DFT results

r²SCAN run on Ba2CuO2F2 in I4/mmm, neutral Ba vacancy, 35-atom cell finished: DOS near EF (about ±0.4 eV) = 0.221 states/eV per atom
LDA run on Ti10PdSb5 in C2, #5, neutral Ti antisite on the Sb site (Ti_Sb) (next to 10 Ti), 32-atom cell finished: DOS near EF (about ±0.4 eV) = 1.091 states/eV per atom
rVV10 run on Nb2Sn2S7Se in P3m1, neutral Nb vacancy (next to 3 S and 3 Se), 36-atom cell finished: DOS near EF (about ±0.4 eV) = 0.291 states/eV per atom
TM run on rock-salt MnN in Fm-3m, F substituting for N, 1 in 16 (remark: not the ground state) finished: DOS near EF (about ±0.4 eV) = 0.550 states/eV per atom, near-EF spin polarization = 14.20 %, total spin magnetic moment of the cell = 55.44 μ_B, largest local magnetic moment (spin contribution) = 3.442 μ_B
r²SCAN run on Nb8MoRh7 in Fmmm, #69, close pair finished: DOS near EF (about ±0.4 eV) = 0.856 states/eV per atom
r²SCAN run on Ag3Cu in P4/mmm, #123, neutral Ag-site vacancy (V_Ag) (site 1 of 4), 32-atom cell finished: DOS near EF (about ±0.4 eV) = 0.291 states/eV per atom
r²SCAN run on Ba2FeO2F2 in I4/mmm finished: DOS near EF (about ±0.4 eV) = 0.220 states/eV per atom, near-EF spin polarization = -74.20 %, largest local magnetic moment (spin contribution) = 3.413 μ_B
r2SCAN+rVV10 run on Co3NiSe2S6 in C2/m, #12 finished: DOS near EF (about ±0.4 eV) = 0.531 states/eV per atom, mixing enthalpy with respect to C2/m Co3NiSe8 and C2/m Co3NiS8 = 5.873 meV atom⁻¹
r2SCAN+rVV10 run on TiHfZr7 in P-6m2 finished: DOS near EF (about ±0.4 eV) = 0.935 states/eV per atom, mixing enthalpy with respect to P6/mmm TiZr8 and P6/mmm TiHf8 = -16.49 meV atom⁻¹
HSE12 run on Y3PtGa3 in P-1, #2, Zn incorporated on the Ga sublattice (Zn_Ga) (next to 1 Ga and 3 Pt), 1 in 12 finished: DOS near EF (about ±0.4 eV) = 0.401 states/eV per atom
r²SCAN run on Ga4Al2N3As2P in R3, #146 finished: DOS near EF (about ±0.4 eV) = 0.084 states/eV per atom, mixing enthalpy with respect to R3 Ga4Al2N3P3 and R3 Ga4Al2N3As3 = 1.692 meV atom⁻¹
BEEF-vdW run on Sc2GeTe in P63/mmc, #194 finished: DOS near EF (about ±0.4 eV) = 0.265 states/eV per atom
LDA run on ZrTaC2 in R-3m, neutral B interstitial, 32-atom cell finished: DOS near EF (about ±0.4 eV) = 0.283 states/eV per atom
PBEsol+SOC run on Nb2MoAl9 in C2/m, #12, Zn incorporated on the Al sublattice (Zn_Al) (site 5 of 5), 1 in 27 finished: DOS near EF (about ±0.4 eV) = 0.234 states/eV per atom, total spin magnetic moment of the cell = 0.612 μ_B, largest local magnetic moment (spin contribution) = 0.265 μ_B, maximum absolute local orbital moment = 0.000 μ_B
LDA run on CoAl6Si2 in P31m, In substituting for Si, 1 in 12 finished: DOS near EF (about ±0.4 eV) = 0.269 states/eV per atom
HSE12 run on Pd8Zn2P in P4/mmm, neutral Zn vacancy, 44-atom cell finished: DOS near EF (about ±0.4 eV) = 0.352 states/eV per atom
HSE12 run on Sc8P3Te3S in R-3m, #166 finished: DOS near EF (about ±0.4 eV) = 0.345 states/eV per atom
GGA-PBEsol run on VGe2 in I4/mmm, #139, neutral B interstitial (B_i), 27-atom cell finished: DOS near EF (about ±0.4 eV) = 0.416 states/eV per atom
HSE06+D3(BJ) run on HfZrTaSe6 in P3m1, P substituting for Se (site 2 of 6), 1 in 24 finished: DOS near EF (about ±0.4 eV) = 0.230 states/eV per atom
HSE run on YSc6Se8 in I4/mmm, #139, I incorporated on the Se sublattice (I_Se) (6-fold site), 1 in 16 finished: DOS near EF (about ±0.4 eV) = 0.267 states/eV per atom
HISS run on zeta′-Au5Sn, Ga incorporated on the Au sublattice (Ga_Au) (next to 10 Au and 2 Sn), 20% Ga finished: DOS near EF (about ±0.4 eV) = 0.229 states/eV per atom
r²SCAN run on W3Ge in Pm-3n, #223, neutral C interstitial (C_i), 32-atom cell finished: DOS near EF (about ±0.4 eV) = 0.454 states/eV per atom
GAM run on Cu3SbTe4 in Fmm2, #42 finished: DOS near EF (about ±0.4 eV) = 0.393 states/eV per atom
v2-sregTM run on Ru3GaAl2 in Cmmm, #65, neutral Ga-site vacancy (V_Ga), 24-atom cell finished: DOS near EF (about ±0.4 eV) = 0.932 states/eV per atom
LDA run on BaTiPt in P4/nmm, #129, Au incorporated on the Pt sublattice (Au_Pt), 1 in 8 finished: DOS near EF (about ±0.4 eV) = 1.111 states/eV per atom
r²SCAN run on Ca2Ni4InSb3 in C222, #21, Ba incorporated on the Ca sublattice (Ba_Ca), 1 in 6 finished: DOS near EF (about ±0.4 eV) = 0.543 states/eV per atom
GGA-PBEsol run on La6NSe3S2 in C2/m, #12, neutral native S interstitial (S_i), 36-atom cell finished: DOS near EF (about ±0.4 eV) = 0.411 states/eV per atom
r2SCAN+SOC run on AlB2-type CrB2 finished: DOS near EF (about ±0.4 eV) = 0.403 states/eV per atom, largest local magnetic moment (spin contribution) = 2.138 μ_B, maximum absolute local orbital moment = 0.011 μ_B; vs experiment: ordered moment = 0.5 μB (hexagonal C32 (AlB2-type), single crystal, for Cr, neutron scattering)
r2SCAN+rVV10 run on MgPtPdAu in Pmmm finished: DOS near EF (about ±0.4 eV) = 0.542 states/eV per atom
LDA run on Mo2VO6 in P42/mnm, #136 finished: DOS near EF (about ±0.4 eV) = 0.522 states/eV per atom, near-EF spin polarization = 31.35 %, largest local magnetic moment (spin contribution) = 0.931 μ_B
GGA-PBEsol run on In3Se2 in R-3m, P substituting for Se, 1 in 14 finished: DOS near EF (about ±0.4 eV) = 0.320 states/eV per atom
GGA-PBEsol run on Zr3IrRhAuZn3 in P3, Fe substituting for Ir, 1 in 6 finished: DOS near EF (about ±0.4 eV) = 0.617 states/eV per atom